Benchmark for apatite-type Sr10(PO4)6S

Volume: lab: 14.65 Å³/atom (diffraction) | calculated: r²SCAN 14.71 Å³/atom